Computed values

formula & symmetry & system & functional & calculated minimum vertical band gap [eV] & experimental value \\
\hline
In2Ga2Se3Te & P3m1 & - & r2SCAN+rVV10 & 0.433 & - \\
In$_2$Ga$_2$SSe$_3$ & - & atomically thin sheet, +4.8% biaxial strain in its plane & PW91 & 0.972 & - \\
ilmenite-type magnesium metastannate & R$\bar{3}$ & - & GW (G₀W₀@PBE) & 4.418 & - \\
ordered In$_{0.2}$Ga$_{0.8}$P & I$\bar{4}$m2 & - & revPBE+D3(BJ) & 1.508 & - \\
ZrSi$_3$O$_8$ & Fmm2 & -3% uniaxial strain along [001], other dimensions held & PBE & 4.975 & - \\
ordered AlAs$_{0.8}$Sb$_{0.2}$ & R3m & -0.8% uniaxial strain along [0001] & PBE & 0.961 & - \\
TaNbN2 & Cm & - & PBE & 0.714 & - \\
BaSrTi2O6 & Fm-3m & +4.5% shear strain between [110] and [001] & PBE & 1.671 & BaSrTi2O6 (alloy, Pm-3m): smallest direct gap = 3.96 eV (film, optical transmittance) \\